## monoclinic Ti$_2$Sn$_3$S$_5$Se$_5$ (Cm, #8)
PET-OMat-S+D3(BJ) (machine-learned potential) results
remark: without LO-TO splitting
top zone-centre optical mode: 356 1/cm

## Mn5Pd (P-3m1), on the lattice of Co5Pd
DFT (r2SCAN) results
remark: doubtful
magnetic moment: 1.61 μB/atom

## orthorhombic barium indate, (001) plane strained biaxially by +0.5%
DFT (r2SCAN) results
conduction-band effective mass: 0.27 m₀

## rhombohedral C$_4$F$_6$ (R$\bar{3}$m, #166), at 3 GPa
r²SCAN+D3(BJ) results
theoretical band gap: 6.29 eV

## LaCN2Cl (P21/m), -1.2% biaxial strain in the (001) plane
DFT-PBEsol results
a: 5.244 angstrom
lattice parameter b: 3.937 angstrom
unit-cell edge length c: 7.543 angstrom
crystallographic density D$_x$: 4.652 g/cm^3
⟨d$_{NN}$⟩: 1.837 angstrom
minimum first-shell distance around Cl: 3.006 angstrom
measured: LaCN2Cl (P21/m): a = 5.33, b = 4.03, c = 7.545 Å (single crystal, 293 K, single-crystal X-ray diffraction, on the paper's own axes)

## NiGe2 (Cmce), +1.5% shear strain between [100] and [010]
SevenNet-0 (machine-learned potential) results
energy relative to the unstrained structure: 0.136 meV per atom
shear stress: 0.193 GPa

## MoC (P63/mmc)
DFT-PBEsol results
average DOS within approximately ±0.4 eV of the Fermi level: 0.358 states/eV per atom
shear modulus (VRH average): 231.7 GPa
Young's modulus E in the Hill approximation: 574.0 GPa
isotropic Poisson ratio (VRH): 0.239
longitudinal sound velocity v$_l$ (polycrystalline): 8.787 km s⁻¹
transverse elastic wave velocity in the polycrystal: 5.149 km s⁻¹
measured: MoC (hexagonal): Poisson's ratio = 0.204

## monoclinic YScSe$_2$O$_6$F$_2$ (Pm, #6)
DFT-PBEsol results
volume: 15.3 A^3/atom

## orthorhombic Ag$_2$MgI$_4$ (Cmmm, #65)
DFT (r2SCAN) results
Debye characteristic temperature from elastic data: 141.2 K

## tetragonal MgFe$_2$B$_2$ (I4/mmm, #139)
DFT-PBEsol results
remark: not the ground state
volume: 9.8 A^3/atom

## diamond-cubic germanium
PBEsol+SOC results
volume: 23.2 A^3/atom
measured: volume = 22.64 Å³/atom (298 K, diffraction)

## trigonal Mg$_2$Hg$_2$SSe$_3$ (P3m1, #156)
hybrid DFT (HSE06) results
crystallographic density D$_x$: 5.525 g/cm^3
⟨d$_{NN}$⟩: 2.566 angstrom
a: 4.256 angstrom
unit-cell edge length c: 13.77 angstrom
average distance from the Hg site to its 4 nearest neighbors: 2.631 angstrom

## tetragonal WIr$_2$Co (I4/mmm, #139)
MACE-MPA-0 (machine-learned potential) results
lowest zone-center optical phonon frequency (negative if imaginary): 110.5 1/cm

## K2ZrTaO6 (Fm-3m), +0.75% biaxial strain in the (001) plane
DFT-PBEsol results
average DOS within approximately ±0.2 eV of the Fermi level: 0.521 states/eV per atom
energy relative to the unstrained structure: 1.694 meV per atom
mean in-plane stress σ$_∥$ (positive = tensile): 2.946 GPa

## Mg5Ir6Al (Immm)
MACE-MPA-0 (machine-learned potential) results
formation energy per atom: -0.42 eV per atom

## orthorhombic KAgO$_2$ (Cmcm, #63)
HLE17 results
theoretical band gap: 1.27 eV